crystal & symmetry & system & functional & remark & result & experiment \\
\hline
ordered In$_{0.5}$Al$_{0.5}$P$_{0.75}$As$_{0.25}$ & P$\bar{4}$m2, No. 115 & uniaxial [110] strain of +3% & PBEsol & - & frequency of the lowest Γ-point optical mode (negative values denote imaginary frequencies) 49.45 cm-1 & - \\
GeSb$_2$S$_2$Te$_2$ & R3m, No. 160 & - & r2SCAN+rVV10 & - & lattice parameter a 4.048 Å; c lattice constant 40.10 Å; density 5.561 g cm⁻³; nearest-neighbor distance averaged over all atoms 2.809 Å; distance from sulfur to the closest atom in its first coordination shell 2.690 Å; d$_{max}$ from S to its first coordination shell 2.904 Å & - \\
VFeRhPt intermetallic & Pmmm, No. 47 & +1% axial strain along [001] at fixed cross-section & PBEsol & doubtful & electronic DOS in a window of about ±0.2 eV centered on the Fermi energy 0.565 states/eV per atom; average Fermi velocity 3.577 10⁵ m/s; spin polarisation in the vicinity of the Fermi level -55.08 %; largest local spin magnetic moment μ$_{spin}$ 2.546 Bohr magnetons; strain energy E$_s$ 1.456 meV atom⁻¹; uniaxial stress (tension positive) 3.488 GPa & - \\
BiCaS$_2$Br & C2/m, No. 12 & (010) biaxial strain, ε = +1% & r²SCAN & without LO-TO splitting & highest optical phonon frequency at Γ 300 cm-1 & - \\
RbC$_2$O$_2$ & C2/m, No. 12 & lattice fixed to that of CsC$_2$O$_2$ & OFR2 & - & calculated E$_g$ (direct) 2.808 eV & - \\
CoAu5 & Cmmm & - & BLYP & not the ground state & total magnetic moment per atom 0.30 μ_B/atom & - \\
ScTaC$_2$ (scandium tantalum carbide) & R3m, No. 160 & - & SevenNet-0 (machine-learned potential) & - & frequency of the lowest Γ-point optical mode (negative values denote imaginary frequencies) 157.6 cm-1 & - \\
Ba2AuO2F & R-3m & - & PBEsol & - & frequency of the lowest Γ-point optical mode (negative values denote imaginary frequencies) 44.86 cm-1; average high-frequency dielectric constant 3.765; static refractive index n(0) averaged over directions 1.940; n$_e$ − n$_o$ -0.055 & - \\
ordered In$_{0.2}$Ga$_{0.8}$P & Imm2, No. 44 & - & PBEsol & - & frequency of the lowest Γ-point optical mode (negative values denote imaginary frequencies) 65.95 cm-1; average high-frequency dielectric constant 10.85; average lattice thermal conductivity at 300 K 40.49 W/(m K); direction-averaged lattice contribution to the thermal conductivity at 300 K with every element isotopically pure 42.25 W/(m K); static refractive index n(0) averaged over directions 3.295 & - \\
Ge4As7N & R3 & - & HSE06 & - & E$_f$ 0.28 eV/atom & - \\
B20 iron monosilicide & - & - & PET-OMAD-S (machine-learned potential) & - & polycrystalline shear modulus in the Voigt-Reuss-Hill approximation 127.9 GPa; Hill-averaged Young's modulus 319.8 GPa; relative energy E$_{rel}$ vs. the CsCl-type polymorph -1.39 meV atom⁻¹; ν$_{VRH}$ 0.250; polycrystalline longitudinal sound velocity 7.667 km s⁻¹; S-wave velocity of the polycrystalline material 4.424 km s⁻¹ & shear modulus 116.5 GPa (ultrasonic interferometry with synchrotron X-rays), Young's modulus 310 GPa \\
ordered InP$_{0.25}$As$_{0.75}$ & Pmm2, No. 25 & - & PBEsol & without LO-TO splitting & highest optical phonon frequency at Γ 303 cm-1 & - \\
10H-SiC & P3m1 & at 4 GPa & r²SCAN & - & relative change in volume ΔV/V$_0$ -1.685 % & - \\
Al$_4$BP$_4$Sb & R3m, No. 160 & 3 GPa & PBEsol & without LO-TO splitting & highest optical phonon frequency at Γ 547 cm-1 & - \\
CuAlS$_2$ (copper aluminum sulfide) & P6$_3$/mmc, No. 194 & - & r²SCAN & - & volume per atom 18.5 Å³/atom & CuAlS2 (I-42d): volume 18.38 Å³/atom (diffraction) \\
Mg$_3$Ti$_2$ intermetallic & R$\bar{3}$m, No. 166 & - & PBEsol & - & elastic constant C$_{33}$ 135.3 GPa; elastic constant C$_{44}$ 18.64 GPa; ν$_{VRH}$ 0.333; polycrystalline longitudinal sound velocity 5.666 km s⁻¹; S-wave velocity of the polycrystalline material 2.836 km s⁻¹; Debye temperature (elastic) 350.8 K & - \\
ordered In$_{0.25}$Ga$_{0.75}$N & R3m, No. 160 & strained +2.25% in shear between [1$\bar{1}$00] and [11$\bar{2}$0] & HSE06 & - & calculated E$_g$ (direct) 1.694 eV; strain energy E$_s$ 2.084 meV atom⁻¹; stress in shear 2.399 GPa & In0.25Ga0.75N (alloy, wurtzite, P63mc): band gap 2.71 eV (film, spectroscopic ellipsometry) \\
BaSrMgP$_2$ (barium strontium magnesium phosphide) & Cm, No. 8 & - & PBEsol & - & volume per atom 27.9 Å³/atom & - \\
AlIn$_2$P$_2$Sb & P$\bar{3}$m1, No. 164 & - & PET-MAD-S 1.6 (machine-learned potential) & - & bulk modulus B$_0$ 71 GPa & - \\
ZrBa$_2$GeO$_6$ & Fm$\bar{3}$m, No. 225 & lattice fixed to that of Ba$_2$ZrSnO$_6$ & HLE17 & - & calculated energy band gap 2.92 eV & - \\
Li2CdSnS4 & I-42m & +3% biaxial strain in the (001) plane, other dimensions held & PBEsol & - & strain energy E$_s$ 11.63 meV atom⁻¹; average in-plane stress (tensile positive) 2.632 GPa & - \\
Cu2GaIn3 & P-4m2 & - & r²SCAN & - & density 7.621 g cm⁻³; nearest-neighbor distance averaged over all atoms 2.662 Å; lattice parameter a 4.366 Å; c lattice constant 6.187 Å; ⟨d⟩ from the In site to its 4 NNs 2.690 Å & - \\
Na2CdZn3AlGaS8 & P1 & - & r²SCAN & - & volume per atom 22.0 Å³/atom & - \\
Rh$_3$In intermetallic & Pm$\bar{3}$m, No. 221 & - & HISS & - & calculated energy band gap 0.00 eV & - \\
Zr2As & P-62m & - & PBEsol & - & electronic DOS in a window of about ±0.2 eV centered on the Fermi energy 0.846 states/eV per atom & - \\
NbMn$_4$Cd intermetallic & F$\bar{4}$3m, No. 216 & lattice fixed to that of NbMn$_4$In & MS-B86bl & doubtful: the run may have ended in a false, metastable or unconverged electronic or spin state & electronic DOS in a window of about ±0.2 eV centered on the Fermi energy 1.297 states/eV per atom; spin polarisation in the vicinity of the Fermi level -2.68 %; largest local spin magnetic moment μ$_{spin}$ 1.846 Bohr magnetons & - \\
ordered Sr$_{0.25}$Ba$_{0.75}$S & P4/mmm, No. 123 & - & PET-OMat-S (machine-learned potential) & without LO-TO splitting & highest optical phonon frequency at Γ 242 cm-1 & - \\
Ti$_2$PtAl$_3$ intermetallic & P3m1, No. 156 & - & PBEsol+DMFT & - & calculated energy band gap 0.00 eV & - \\
SnCs$_2$Br$_3$ClI$_2$ & Fmm2, No. 42 & - & r²SCAN & doubtful & directionally averaged hole effective mass (harmonic mean) 1.022 m_0 & - \\
ordered Rb$_{1.25}$Li$_{0.75}$O & P$\bar{4}$3m, No. 215 & - & PBEsol & - & E$_f$ -0.94 eV/atom & - \\
ordered Al$_{0.25}$Ga$_{0.75}$OF & P$\bar{6}$m2, No. 187 & - & HSE06 & - & volume per atom 11.4 Å³/atom & - \\
Ca$_2$Pd$_2$Si (calcium palladium silicide) & Immm, No. 71 & - & r²SCAN & - & density 5.141 g cm⁻³; nearest-neighbor distance averaged over all atoms 2.710 Å; lattice parameter a 4.114 Å; b lattice parameter 5.599 Å; c lattice constant 9.006 Å; ⟨d⟩ from the Ca site to its 15 NNs 3.320 Å & - \\